{"formula": "hexagonal Laves phase LaOs2", "xc": "revPBE+D3", "E_f [eV/atom]": -0.02}
{"formula": "alpha-KNO3", "sg": "Pnma", "experiment": "formation enthalpy -494.63 kJ/mol (298.15 K)", "xc": "B3LYP", "E_f [eV/atom]": -0.97}
{"formula": "F3MgNa", "sg": "Pnma", "experiment": "formation enthalpy -1716 kJ/mol (298 K)", "xc": "vdW-DF2", "E_f [eV/atom]": -3.58}
{"formula": "CuMg2", "sg": "Fddd", "experiment": "formation enthalpy -29 kJ/mol (by calorimetry)", "xc": "HSE06+D3", "E_f [eV/atom]": -0.09}
{"formula": "B9BaLiO15", "sg": "R-3c", "xc": "GGA-PBEsol", "E_f [eV/atom]": -2.59}
{"formula": "Ag2GeIn2Se6", "sg": "Cc", "xc": "GGA-PBEsol", "E_f [eV/atom]": -0.32}
{"formula": "L21 InPd2Zr", "xc": "HSE", "E_f [eV/atom]": -0.85}
{"formula": "inyoite (CaB3O3(OH)5·4H2O)", "xc": "HSE06+D3", "E_f [eV/atom]": -1.65}
{"formula": "K2Ca(CO3)2", "sg": "R-3m", "xc": "HSEsol", "E_f [eV/atom]": -2.14}
{"formula": "B4La", "sg": "P4/mbm", "xc": "rev-vdW-DF2", "E_f [eV/atom]": -0.59}
{"formula": "CoSnTi", "sg": "F-43m", "xc": "vdW-DF2", "E_f [eV/atom]": -0.22}
{"formula": "Cl4Te", "sg": "C2/c", "experiment": "formation enthalpy -77.4 kcal/mol, or -0.671 eV/atom (298 K)", "xc": "r²SCAN", "E_f [eV/atom]": -0.73}